First-principles data

When Ti on Nb's site in Nb9O21(PO4) (I-4) (site 8g at 0.11 0.22 -0.01, in the growth that favours it most) is calculated with r²SCAN with HSE06 band edges (remark: By its imaginary polar vibration the perfect crystal would distort at 0 K, and these numbers are for the undistorted form), the defect formation energy at the valence band maximum (q = +2) is -1.13 eV and the defect formation energy at the valence band maximum (q = -1) is 2.73 eV.
When monoclinic NaLiCoO₃ (No. 15) is calculated with r²SCAN with spin–orbit coupling, the magnetocrystalline anisotropy constant is 1.01 MJ/m³ and the magnetocrystalline anisotropy (MCA) is 0.39 meV per magnetic atom.
When the 193Ir Mössbauer spectrum of triclinic Na₄IrO₅ (No. 2) is calculated with r2SCAN, the electric quadrupole splitting at the iridium nucleus is -2.99 mm/s, the Vzz at the Ir nucleus is -19.0 ×10²¹ V/m² and the asymmetry parameter of the electric field gradient at Ir is 0.36.
We ran G0W0@r²SCAN on monoclinic CoP₂ (No. 14) (r2SCAN-optimized structure) and found that its computed minimum vertical gap between the valence and conduction bands is 0.80 eV. In experiments on CoP2 (P21/c), the band gap is 0.34 eV (powder, temperature dependence of resistivity).
When tetragonal TiMnIr₂ (No. 123) is calculated with r2SCAN, the Vzz at the Ir nucleus is 15.0 ×10²¹ V/m², the asymmetry parameter of the electric field gradient at Ir is 0.33, the Ir quadrupolar coupling magnitude is 296 MHz and the highest pure quadrupole resonance frequency of iridium is 151 MHz.
When holes in monoclinic C₄H₁₄Li₂O₁₂P₄ (No. 15) is calculated with HSE06 with spin–orbit coupling, the maximum power factor per unit relaxation time (PF/τ) at 300 K is 12 ×10¹⁰ W/(m K² s), the maximum power factor per unit relaxation time (PF/τ) at 600 K is 13 ×10¹⁰ W/(m K² s) and the maximum power factor per unit relaxation time (PF/τ) at 900 K is 13 ×10¹⁰ W/(m K² s).
We ran r²SCAN with spin–orbit coupling on tetragonal LaFeCoAs₂ (No. 119) and found that its iron orbital moment m_orb for S ∥ c is 0.064 μ_B.
We ran r2SCAN on the 197Au Mössbauer spectrum of Li5AuO4 (C2/m) and found that its electric quadrupole splitting at the gold nucleus is 2.42 mm/s, its Vzz at the Au nucleus is 22.8 ×10²¹ V/m² and its asymmetry parameter of the electric field gradient at Au is 0.09.
When electrons in 14H-SiC (No. 156) is calculated with r²SCAN with spin–orbit coupling, the thermopower at 900 K for a doping level of 1e+18 cm⁻³ is -627 μV/K, the thermopower at 900 K for a doping level of 1e+19 cm⁻³ is -429 μV/K, the thermopower at 900 K for a doping level of 1e+20 cm⁻³ is -238 μV/K and the thermopower at 900 K for a doping level of 1e+21 cm⁻³ is -89 μV/K.
We ran r²SCAN with HSE06 band edges on a N atom occupying an O lattice site in hexagonal InGaO₃ (No. 194) (Wyckoff position 2b at (0, 0, 0.25)) and found that its charge-state transition level (2+/3+) referenced to the VBM is 0.80 eV.
We ran r2SCAN on full-Heusler Fe₂CrSi and found that its electron band mass is 2.80 m_e.
When rhombohedral RbAuCl₂ (No. 166) is calculated with r²SCAN+rVV10, the Au quadrupolar coupling magnitude is 525 MHz and the highest pure quadrupole resonance frequency of gold is 263 MHz.